Simulation summary

According to Stillinger-Weber (force field), zinc-blende HgSe [F-43m] (+1.2% biaxial strain in the (001) plane) (remark: without LO-TO splitting) has a highest phonon wavenumber at q = 0 (without LO–TO splitting) of 215 cm^-1. In the lab, unstrained HgSe (F-43m) shows a highest zone-centre phonon of 133 cm⁻¹ (90 K, Raman scattering).